DFT results

We ran PBEsol on Rb3K3H4F2 (C2, monoclinic) and found that its cell volume per atom is 22.6 Å^3/atom.
We ran PBEsol+D3 on ilmenite-type zinc metastannate (-3% uniaxial strain along [0001]) and found that its cell volume per atom is 11.2 Å^3/atom.
When Ta4Nb4Mo (I4/mmm) is calculated with r2SCAN, the cell volume per atom is 17.7 Å^3/atom.
We ran PBEsol+D3(BJ) on ZnBa2O3 (Immm, orthorhombic) (+1% uniaxial strain along [100]) and found that its cell volume per atom is 16.9 Å^3/atom. In the lab, unstrained ZnBa2O3 (C2/c) shows a volume of 17.36 Å³/atom (diffraction).
When C15 CaNi2 (Fd-3m) is calculated with optPBE-vdW, the cell volume per atom is 15.6 Å^3/atom.
When Sn2Ga3 (R-3m, rhombohedral) is calculated with r2SCAN, the cell volume per atom is 22.5 Å^3/atom.
We ran PBEsol on cubic perovskite potassium tantalum oxide (started as P4mm) and found that its cell volume per atom is 12.7 Å^3/atom. Experimentally, it has a volume of 12.69 Å³/atom (298 K, diffraction).
We ran EAM (force field) on Co4PdPt3 (P4mm, tetragonal) and found that its cell volume per atom is 12.9 Å^3/atom.
When SiSn (F-43m) is calculated with GFN1-xTB (tight binding), the cell volume per atom is 27.5 Å^3/atom.
We ran HSE06 on Ni3PtSr2 (R-3m, rhombohedral) and found that its cell volume per atom is 17.6 Å^3/atom.
When YCsO2 (P63/mmc, hexagonal) (at 10 GPa) is calculated with LDA, the cell volume per atom is 16.0 Å^3/atom.
We ran r2SCAN+D3(BJ) on Nb3TiS8 (P-3m1, trigonal) and found that its cell volume per atom is 19.2 Å^3/atom.
When RuTaGe (P-6m2, hexagonal) is calculated with PBEsol, the cell volume per atom is 15.1 Å^3/atom.
We ran HSE06 on Pb3Cd2S5 (I4/mmm) (+0.75% biaxial strain in the (100) plane) and found that its cell volume per atom is 24.5 Å^3/atom.
When In4Ir2Mn (R-3m, rhombohedral) is calculated with PBEsol (remark: not the ground state), the cell volume per atom is 18.4 Å^3/atom.
When Cu2Al5Ru (P-6m2, hexagonal) is calculated with PET-OMat-S (machine-learned potential), the cell volume per atom is 14.7 Å^3/atom.
We ran rev-vdW-DF2 on tin(IV) selenide (P21/c, monoclinic) and found that its cell volume per atom is 31.5 Å^3/atom. In the lab, SnSe2 (P-3m1) shows a volume of 25.74 Å³/atom (diffraction).
When Sn2Ni5 (P4/mmm, tetragonal) is calculated with MACE-MPA-0 (machine-learned potential), the cell volume per atom is 14.4 Å^3/atom.
We ran rVV10 on C12H16NiO2S8 (P-1, triclinic) (at 4 GPa) and found that its cell volume per atom is 10.2 Å^3/atom. Measurements on C12H16NiO2S8 (P-1) at ambient pressure find a volume of 12.35 Å³/atom (150 K, diffraction).
We ran PET-OMat-S (machine-learned potential) on CaAgSb (P-6m2) and found that its cell volume per atom is 26.4 Å^3/atom. Measurements on CaAgSb (Pnma) find a volume of 24.75 Å³/atom (diffraction).
When SnHgAs2 (Fdd2, orthorhombic) is calculated with SevenNet-0 (machine-learned potential), the cell volume per atom is 30.1 Å^3/atom.
When Ba2PtNiO6 (Fm-3m) is calculated with PBEsol, the cell volume per atom is 12.7 Å^3/atom.
When SnCs2Cl2At2 (I4/mmm, tetragonal) (at 1 GPa) is calculated with PBEsol, the cell volume per atom is 39.8 Å^3/atom.
We ran r2SCAN on BAl6P2As5 (Imm2, orthorhombic) and found that its cell volume per atom is 20.8 Å^3/atom.